First-principles data

| Formula | Space group | System | Method | Remark | Formation energy from the elements [eV per atom] | observed |
|---|---|---|---|---|---|---|
| Ge2Si2N4SO | Cm | - | WC | doubtful: it includes the strain energy of another functional's geometry | -0.88 | - |
| ordered Rb0.5K0.5Ba0.5Sr2.5 | Amm2 | - | DFT (PBEsol) | - | 0.12 | - |
| ordered Zn0.5Hg0.5Se0.5Te0.5 | R3m | - | DFT (PBE) | - | -0.32 | - |
| Al2SeS | P-3m1 | - | PET-OMAD-S+D3(BJ) (machine-learned potential) | - | -0.74 | - |
| ordered GaSe0.5S0.5 | P6_3mc | - | PBE+D3(BJ) | - | -0.64 | - |
| CdI2-type magnesium iodide | P-3m1 | 2D sheet, 1 layer | PBE+D3(BJ) | - | -1.33 | - |
| 2H-Si0.5Ge0.5 | - | - | rev-vdW-DF2 | doubtful: it includes the strain energy of another functional's geometry | 0.05 | - |
| gallium antimonide | - | - | PBEsol+D3 | doubtful: it includes the strain energy of another functional's geometry | -0.13 | formation enthalpy -41.9 kJ/mol |
| ordered HfMo0.5W0.5Fe4 | P3m1 | - | DFT (PBEsol) | doubtful | -0.17 | - |
| SnGe2SiO8 | C2 | - | DFT (PBEsol) | doubtful: it includes the strain energy of another functional's geometry | -1.84 | - |
| hexagonal yttrium oxide | P-3m1 | - | DFT (LDA) | doubtful: it includes the strain energy of another functional's geometry | -3.88 | Y2O3 (Ia-3): formation enthalpy -1905.3 kJ/mol, or -3.9494 eV/atom (298 K) |
| Zr4Pd2O | Fd-3m | - | SevenNet-l3i5 (machine-learned potential) | - | -1.15 | - |
| Pb3S2Se | I4/mmm | - | PET-OMAD-S (machine-learned potential) | - | -0.54 | - |
| In2AlGaO6 | Pm | - | DFT (PBE) | - | -1.95 | - |
| Hf3CN2 | P21/m | - | PET-OMat-S (machine-learned potential) | - | -1.59 | - |
| HfSn2S6 | C2/m | - | PET-OMAD-S+D3(BJ) (machine-learned potential) | - | -0.93 | - |
| TiSnS4 | P2/m | - | PBE+D3(BJ) | - | -0.91 | - |
| Ru2PtNi | P4mm | - | WC | doubtful: it includes the strain energy of another functional's geometry | 0.03 | - |
| ordered In0.5Ga0.5S0.5Se0.5 | R3m | 2D sheet, 1 layer | PBE+D3(BJ) | - | -0.48 | - |
| In3AsSb2 | Imm2 | - | PET-OMat-S (machine-learned potential) | - | -0.15 | - |
| NbMoS4 | Cm | 2D sheet, 1 layer | optB88-vdW | - | -1.10 | - |
| Sc2InN3 | P-3m1 | - | SevenNet-0 (machine-learned potential) | - | -1.21 | - |
| zirconium silicate | P2 | - | DFT (PBE) | - | -2.96 | ZrSiO4 (zircon, I41/amd): formation enthalpy -2023.8 kJ/mol (298 K) |
| Hf2ZrTiO8 | P2/m | - | MACE-MPA-0 (machine-learned potential) | - | -3.50 | - |